Computed values

formula  symmetry  case  theory  result  measured
Y3C  Immm  -  r²SCAN  softest optical mode frequency at q = 0 (negative if unstable) 115.8 cm^-1  -
Al2NbRu4Ti  P4/mmm, #123  -  GGA-PBEsol  average volume per atom 14.0 Å³/atom  -
RuBiSe  P21/c  -  r²SCAN  formation energy -0.30 eV per atom  -
O3W  P-421m, #113  +0.75% biaxial strain in the (001) plane  DFT-LDA  calculated E_g 1.38 eV  O3W (P21/c): band gap 2.7 eV (n-type)
CsK2O4Sb  I-42m, #121  at 5 GPa  DFT-LDA  average volume per atom 18.3 Å³/atom  -
Au2CdLa  Fm-3m, #225  -  PET-OMat-S (machine-learned potential)  formation energy -0.68 eV per atom  -
Cd2MgO8Zn5  P3m1, #156  -  DFT-LDA  calculated direct gap E_g,dir 0.267 eV  -
Mg2S3SeZn2  Pm, #6  +1.6% uniaxial strain along [010]  r²SCAN  unit-cell edge length a 6.428 Å; b-axis lattice constant 4.024 Å; c-axis length 6.821 Å; density 3.337 g/cm3; mean distance to the closest neighbouring atom 2.381 Å; shortest bond length from Se to its first coordination sphere 2.454 Å  -
Be4O7S  F-43m, #216  -  QSGW  calculated E_g 4.54 eV  -
AlGeTi  P-62m, #189  -  r²SCAN  formation energy -0.35 eV per atom  -
IrLaZn  P-6m2, #187  +2.4% uniaxial strain along [1-100], other dimensions held  r²SCAN  mean density of states in a window of roughly ±0.2 eV centred on E_F 0.464 states/eV per atom; ⟨v_F⟩ 4.380 10⁵ m/s; strain energy 5.260 meV atom⁻¹; uniaxial stress σ (positive in tension) 2.980 GPa  -
NiAl  P213  -  r²SCAN  average volume per atom 12.0 Å³/atom  NiAl (Pm-3m): volume 11.96 Å³/atom (diffraction)